DFT results

Crystal  Space group  System  Theory  Remark  Result  observed
Mn2NiIn3  P4/mmm  -  BLYP  -  computed electronic band gap 0.0 eV  -
Al2PbZrO6  R3  R3 ordering, 23% unlike pairs  r2SCAN  -  mass per unit volume 6.601 g/cm^3; mean nearest-neighbor separation 1.992 Å; cell parameter a 5.326 Å; c-axis length 27.55 Å  -
C32H22O2  P21/c  pressurized to 2 GPa  rVV10  -  atomic volume 8 Å³/atom  C32H22O2 (P21/c) at ambient pressure: volume = 9.72 Å³/atom (93 K, diffraction)
Hf3Pd2Al3  P-62m  -3% uniaxial strain along [1-100], other dimensions held  PBEsol  -  DOS near EF (about ±0.2 eV) 0.539 states/eV per atom; E_strain 10.56 meV atom⁻¹; uniaxial normal stress (compression negative) -6.457 GPa  -
La3CuZn2CdSi2  Amm2  -  BEEF-vdW  doubtful: it includes the strain energy of another functional's geometry  formation energy per atom -0.5 eV atom⁻¹  -
CsZnP  P-6m2  -  HSE06  -  cell parameter a 4.129 Å; c-axis length 5.824 Å; mass per unit volume 4.428 g/cm^3; mean nearest-neighbor separation 2.844 Å; shortest Cs–neighbor distance in the first coordination shell 3.763 Å; maximum first-shell Cs–neighbour separation r_max 4.129 Å  -
Mn3Fe2Co2  Fmmm  pressurized to 3 GPa  r2SCAN  -  total magnetic moment per atom 2.9 μB/atom  -
MgAg2SiSSe3  Cm  -  r2SCAN  -  atomic volume 24 Å³/atom  -
Cr6AgSe8  R-3  -  r2SCAN  -  cell parameter a 9.343 Å; c-axis length 10.91 Å; mass per unit volume 6.351 g/cm^3; mean nearest-neighbor separation 2.404 Å  -
Cs3TaSe3Te  Cmc21  -  HSE06  -  atomic volume 44 Å³/atom  -
BiTaS4  Pnna  -  PBEsol  doubtful: the gap is so narrow that the bands may be crossed or inverted  computed Eg^dir 0.083 eV  -
Ti5Mo2  I4/mmm  -  r2SCAN  -  atomic volume 17 Å³/atom  -
CaGeS2O8  R-3m  -  HSE06  -  computed electronic band gap 4.9 eV  -
Ti3Ni3Ge2Si  Imm2  -  SevenNet-l3i5 (machine-learned potential)  -  shear modulus (VRH average) 52.38 GPa; Young's modulus E in the Hill approximation 142.9 GPa; polycrystalline Poisson's ratio ν (Hill average) 0.364; aggregate compressional wave velocity VP 6.282 km s⁻¹; transverse wave speed cT in a polycrystalline solid 2.904 km s⁻¹; Debye temperature from elastic constants 398.1 K  -
Hf4RuAg3  P4/mmm  -  r2SCAN-L  -  DOS near EF (about ±0.2 eV) 0.921 states/eV per atom  -
Rb2AgTlF6  C2/m  +1% [100] uniaxial strain  HSE06  -  atomic volume 19 Å³/atom  -